Computed values

Dy2Sc3S6 (C2/m) was studied in DFT (r2SCAN), where its cell volume per atom equals 20.6 Å3/atom.
Within DFT (r2SCAN), K3YF6 (potassium yttrium fluoride) (#14) is found to have a cell volume per atom of 18.5 Å3/atom.
Within r²SCAN+rVV10, Mg2CdTe3 (Cc) is found to have a cell volume per atom of 33.8 Å3/atom.
the Pm-Au compound Pm3Au5 (#189) was studied in DFT (r2SCAN), where its cell volume per atom equals 23.4 Å3/atom.
Within r²SCAN+rVV10, CaNb2O6 (calcium niobium oxide) (#200) is found to have a cell volume per atom of 13.0 Å3/atom. Experiment gives CaNb2O6 (Pbcn) a volume of 12.41 Å³/atom (diffraction).
Within DFT (r2SCAN), the Pd-Au-Zn compound Pd2Au5Zn (#99) is found to have a cell volume per atom of 16.4 Å3/atom.
the Au-Zn compound Au7Zn (#225) was studied in DFT (r2SCAN), where its cell volume per atom equals 17.2 Å3/atom.
Within r²SCAN+rVV10, K2HgSnSe4 (potassium mercury tin selenide) (#121) is found to have a cell volume per atom of 28.1 Å3/atom. When it is measured, the volume is 28.27 Å³/atom (diffraction).
Cd8Se7S (F-43m) was studied in DFT (r2SCAN), where its cell volume per atom equals 28.4 Å3/atom.
Within DFT (r2SCAN), Cu16OsMo7O32 (copper osmium molybdenum oxide) (#1) is found to have a cell volume per atom of 12.9 Å3/atom.
Within DFT (r2SCAN), Ga2S3 (gallium sulfide) (#15) is found to have a cell volume per atom of 22.7 Å3/atom. When Ga2S3 (Cc) is measured, the volume is 21.34 Å³/atom (294 K, diffraction).
Within DFT (r2SCAN), LaPt3 (Pm-3m) is found to have a cell volume per atom of 18.7 Å3/atom. As measured, it has a volume of 16.91 Å³/atom (diffraction).
Cu2MgSnS4 (I-42m) was studied in r²SCAN+rVV10, where its cell volume per atom equals 20.4 Å3/atom.
MnMo7Br16Cl8 (#8) was studied in r²SCAN+U+rVV10, where its cell volume per atom equals 28.4 Å3/atom.
SrCaCdP2 (strontium calcium cadmium phosphide) (#36) (spin polarisation off) was studied in DFT (r2SCAN), where its cell volume per atom equals 25.5 Å3/atom.
Within DFT (r2SCAN), the Nd-Ir compound Nd5Ir2 (#15) is found to have a cell volume per atom of 28.9 Å3/atom.